When Li1 O2 Rb1 Zn1 (I-4m2) is calculated with r2SCAN, the atomic volume is 14.0 Å³/atom. When ordered Ca2Sb0.5As0.5 (P4/mmm) is calculated with OFR2, the atomic volume is 30.0 Å³/atom. When unstrained CaSiO3 (C2/c) is measured, the volume is 13.27 Å³/atom (diffraction). We ran r2SCAN on two-layer pseudowollastonite (CaSiO3) ([001] axis strained uniaxially by +1.2%) and found that its atomic volume is 13.2 Å³/atom. When Al1 Ge1 O3 (P-31m) (at 2.5 gigapascals) is calculated with PBEsol, the atomic volume is 11.5 Å³/atom.